According to GW (G0W0@PBE), monoclinic ordered W0.75Mo0.25S0.5Se1.5 in Pm has a computed smallest direct gap of 1.502 eV.
At the LDA (VWN) level, rhombohedral ordered Li0.5Na0.5Cl0.5Br0.5 in R3m (ε_biax = +3% in the (0001) plane) shows a computed smallest direct gap of 4.147 eV.
Measurements on GeO2 (P42/mnm) find a band gap of 4.68 eV (rutile, 10 K, optical absorption). According to PBE0@PBE, rutile GeO2 in P42/mnm has a computed smallest direct gap of 3.693 eV.
When GaAs (zincblende, F-43m) is measured, the band gap is 1.42 eV (300 K, spectroscopic ellipsometry). According to HSE06, wurtzite GaAs has a computed smallest direct gap of 0.938 eV.
According to HSE06@PBE, tetragonal Zn6S5Se in P-4m2 has a computed smallest direct gap of 3.093 eV.
At the HSE03 level, a freestanding sheet of ordered Hf0.5Zr0.5SSe (isotropic in-plane strain of -2%) shows a computed smallest direct gap of 0.971 eV.
At the PBE+D3(BJ) level, monoclinic BiSbNb2Cl16 in C2 shows a computed smallest direct gap of 1.579 eV.
Measurements on unstrained BaTiO3 (P4mm) find a smallest direct gap of 3.05 eV (298 K, optical absorption). At the LDA level, orthorhombic perovskite BaTiO3 (ε_biax = +1.5% in the (001) plane, all other strains zero) shows a computed smallest direct gap of 2.880 eV.